{"formula": "CeTlPb intermetallic", "sg": "#194", "xc": "PBE", "largest local moment [μ_B]": 1.17, "μ0M [T]": 0.00, "absolute value of the spin polarization at EF [%]": 0.0, "FM stabilisation energy against the most favourable competing order [meV per magnetic atom]": -3}
{"formula": "Ca12Mg7 intermetallic", "sg": "#204", "xc": "r²SCAN", "magnetic moment [Bohr magnetons per atom]": 0.00}
{"formula": "YHSe", "sg": "#187", "xc": "r²SCAN", "ΔHf [eV per atom]": -1.66}
{"formula": "PbF3", "sg": "P42/mcm", "xc": "r²SCAN", "volume [Å³/atom]": 15.9}
{"formula": "Mg2Cr5S7", "sg": "Cm", "xc": "r²SCAN", "ρ_calc [g cm⁻³]": 3.73, "ΔE vs. competing phases [meV/atom]": 69, "atomisation energy per atom [eV per atom]": 4.02, "density of states at the Fermi energy [per eV per atom]": 0.18}
{"formula": "potassium iron fluoride (KFe2F7)", "sg": "#139", "xc": "r²SCAN", "largest local moment [μ_B]": 3.78, "μ0M [T]": 0.00, "FM stabilisation energy against the most favourable competing order [meV per magnetic atom]": -122}
{"formula": "lithium barium antimonide (LiBaSb)", "sg": "#187", "xc": "HSEsol", "ΔHf [eV per atom]": -1.06}
{"formula": "Rb3P7", "sg": "P41", "xc": "HSE06", "ΔHf [eV per atom]": -0.45}
{"formula": "cesium lutetium chromium sulfide (Cs5Lu3Cr2S10)", "sg": "#12", "xc": "r²SCAN+rVV10", "volume [Å³/atom]": 25.5}
{"formula": "Mn2OCl2", "sg": "#139", "xc": "r²SCAN+U", "largest local moment [μ_B]": 4.08, "μ0M [T]": 0.00, "FM stabilisation energy against the most favourable competing order [meV per magnetic atom]": -101}
{"formula": "Fe2Rb6Ge5As7", "sg": "#8", "xc": "r²SCAN", "calculated electronic band gap [eV]": 0.07}
{"formula": "silver neodymium selenide (AgNdSe2)", "sg": "#113", "xc": "HSE06", "remark": "4f levels left out", "calculated electronic band gap [eV]": 1.79}
{"formula": "Li5O3F", "sg": "#156", "xc": "r²SCANh", "magnetic moment [Bohr magnetons per atom]": 0.00}
{"formula": "cobalt iron oxide (CoFe3O6)", "sg": "#8", "xc": "HSE06", "ΔHf [eV per atom]": -1.61}
{"formula": "GaCu2S2Br", "sg": "#119", "xc": "HSE06", "calculated smallest direct gap [eV]": 1.67}
{"formula": "beryllium tungsten nitride (BeWN2)", "sg": "#186", "xc": "r²SCAN", "ρ_calc [g cm⁻³]": 10.35, "ΔE vs. competing phases [meV/atom]": -94, "atomisation energy per atom [eV per atom]": 6.25}
{"formula": "gallium chromium iridium oxide (GaCrIrO6)", "sg": "#102", "xc": "r²SCAN", "ρ_calc [g cm⁻³]": 7.53, "atomisation energy per atom [eV per atom]": 5.00}
{"formula": "ZnLiBO3", "sg": "#9", "xc": "HSE06", "ΔHf [eV per atom]": -2.18}
{"formula": "manganese oxide (Mn5O8)", "sg": "#166", "xc": "r²SCAN+U", "volume [Å³/atom]": 13.9, "measured": "Mn5O8 (C2/m): volume = 10.42 Å³/atom (diffraction)"}
{"formula": "Ca3BN3", "sg": "#123", "xc": "HSE06", "ΔHf [eV per atom]": -1.08}
{"formula": "ErPd2Si", "sg": "Pnma", "xc": "PBE", "ρ_calc [g cm⁻³]": 9.68, "ΔE vs. competing phases [meV/atom]": -50, "density of states at the Fermi energy [per eV per atom]": 0.35}
{"formula": "Nb2Cs5S4Br9", "sg": "#71", "xc": "r²SCAN+rVV10", "calculated electronic band gap [eV]": 1.99}
{"formula": "hexagonal La2O2S", "sg": "#164", "case": "non-spin-polarized", "xc": "r²SCAN", "incompressibility [GPa]": 104}
{"formula": "Ti6P2N", "sg": "#12", "xc": "r²SCAN", "magnetic moment [Bohr magnetons per atom]": 0.00}